Calculated properties

With DFT-HSE06, we obtain for Zn<sub>2</sub>Sn<sub>2</sub>As<sub>3</sub>N (C2) a calculated lowest direct bandgap of 0.28 eV and a calculated band-gap energy (incl. SOC) of 0.25 eV.
Calculations on the (0 0 1) face of Mg<sub>2</sub>NiIn<sub>8</sub> (P4/mmm) with DFT-r2SCAN yield a r2SCAN molecular adsorption energy of CO of -0.40 eV.
Calculations on NiIn (C2/m) with DFT-r2SCAN yield a K<sub>0</sub> of 115 GPa.
When In2Ge2O7 (C2/m) is measured, the volume is 12.54 Å³/atom (diffraction). With HSEsol, we obtain for cubic In<sub>2</sub>Ge<sub>2</sub>O<sub>7</sub> an atomic volume of 10.2 Å³ per atom.
Experimentally, Ba3InAs3 (Pnma) has a volume of 32.86 Å³/atom (diffraction). With DFT-r2SCAN, we obtain for Ba<sub>3</sub>InAs<sub>3</sub> (Pnma) an atomic volume of 34.0 Å³ per atom.
With DFT-r2SCAN, we obtain for the (01-12) face of ScIn<sub>3</sub>O<sub>6</sub> (R3) an E<sub>surf</sub> of 1.33 J/m^2.
With DFT-r2SCAN, we obtain for Sr2HfGeO6 (Fm-3m) an atomic volume of 12.3 Å³ per atom.
Calculations on Mn<sub>35</sub>Sb<sub>2</sub>O<sub>40</sub> (P-1) with r²SCAN+U yield a shear elastic modulus of 56 GPa and an E of 147 GPa.
Calculations on the (1 1 1) face of HfNiPd (P4/nmm) (non-spin-polarized) with DFT-r2SCAN yield an E<sub>surf</sub> of 1.77 J/m^2.
With r²SCAN+rVV10, we obtain for interstitial H in Pd3PtAs8 (P21) an E<sub>b</sub> of one added H atom of -0.93 eV, a partial atomic volume of a single added H atom of 7.3 Å³ and a net cell magnetic moment change ΔM for one added H atom of 0.00 μB.
With DFT-HSE06, we obtain for LaScSe<sub>3</sub> (Pnma) a calculated lowest direct bandgap of 2.24 eV and a calculated band-gap energy (incl. SOC) of 2.11 eV.
Calculations on Ag<sub>2</sub>AlBSe<sub>4</sub> (I-4) with DFT-HSE06 yield a calculated E<sub>g</sub> of 2.35 eV.
With DFT-r2SCAN, we obtain for the (11-22) surface of Zr3Nb2Ga3C (P63/mcm) an E<sub>surf</sub> of 2.11 J/m^2.
Calculations on the (1 0 0) face of BaRh<sub>2</sub>P<sub>4</sub> (Fddd) with DFT-r2SCAN yield an E<sub>surf</sub> of 0.67 J/m^2.
Calculations on NaYZrSbBr (I4/mmm) with DFT-r2SCAN yield an atomic volume of 26.6 Å³ per atom.
With r²SCAN+rVV10, we obtain for NbTeSe (P-3m1) (remark: the magnetic order is undecided) a largest atom-resolved magnetic moment of 0.54 μB, a saturation magnetization of 0.14 T, an absolute DOS spin polarization at E<sub>F</sub> of 59 % and a FM stabilisation energy against the most favourable competing order of 0.0 meV per magnetic atom.
Calculations on the (1 0 0) face of TaNi<sub>5</sub>PtTe<sub>2</sub> (C2/m) (non-spin-polarized) with DFT-r2SCAN yield an E<sub>surf</sub> of 0.28 J/m^2.
With DFT-r2SCAN, we obtain for the (0 1 0) face of OsIr<sub>2</sub> (Cmcm) a work function φ of 5.33 eV.
Calculations on Zn2PCl (I-42d) with HSEsol yield a calculated E<sub>g</sub> of 2.82 eV.
Calculations on RbAlS<sub>2</sub> (C2/c) with r²SCAN+rVV10 yield an atomic volume of 27.6 Å³ per atom.
Calculations on Zr4Ir4As4H (Pm) (no spin) with DFT-r2SCAN yield a ΔE<sub>f</sub> of -0.86 eV atom⁻¹.
With DFT-PBEsol, we obtain for the (0001) surface of Sc3Ti2Ge3 (P63/mcm) a work function φ of 3.31 eV.
In experiments on SiO2 (phase not stated), the density is 2.65 g/cm³ (crystalline). In experiments on SiO2 (quartz, P3121), the cohesive energy is 1851 kJ/mol (0 K). Calculations on SiO<sub>2</sub> (C2/m) with r²SCAN+rVV10 yield a mass density of 1.98 g/cc, a decomposition energy ΔE<sub>d</sub> (compound minus competing phases) of 47 meV atom⁻¹ and a cohesive energy per atom of 6.51 eV atom⁻¹.
With DFT-r2SCAN, we obtain for the (11-23) face of Ti<sub>3</sub>N (R-3c) a work function φ of 4.04 eV.
With r²SCAN+rVV10, we obtain for Ba<sub>5</sub>Bi<sub>2</sub>Te<sub>2</sub> (R3) a shear elastic modulus of 16 GPa and an E of 41 GPa.
Calculations on Zr<sub>4</sub>BN<sub>2</sub> (Cmcm) with DFT-r2SCAN yield an atomic volume of 14.3 Å³ per atom.
Calculations on V5TcNi2 (P-4m2) with DFT-r2SCAN yield a K<sub>0</sub> of 228 GPa.
Calculations on Mo<sub>2</sub>P (P2<sub>1</sub>/m) with DFT-r2SCAN yield a shear elastic modulus of 133 GPa and an E of 337 GPa.
With DFT-r2SCAN, we obtain for the (1 1 -3) face of monoclinic double perovskite La<sub>2</sub>MgHfO<sub>6</sub> an E<sub>surf</sub> of 1.30 J/m^2.
Calculations on the (10-10) face of LiMgNiZn<sub>3</sub> (P6<sub>3</sub>mc) with DFT-r2SCAN (remark: on (10−10), next to Mg and Zn) yield a r2SCAN energy of H<sub>2</sub> fragments coadsorbed on neighboring sites of -0.43 eV.
With DFT-r2SCAN, we obtain for Zn<sub>4</sub>In<sub>8</sub>Se<sub>15</sub>S (P1) a ΔE<sub>f</sub> of -0.76 eV atom⁻¹.
Calculations on NaAlHfO<sub>4</sub> (Pnma) with DFT-HSE06 yield a ΔE<sub>f</sub> of -2.98 eV atom⁻¹.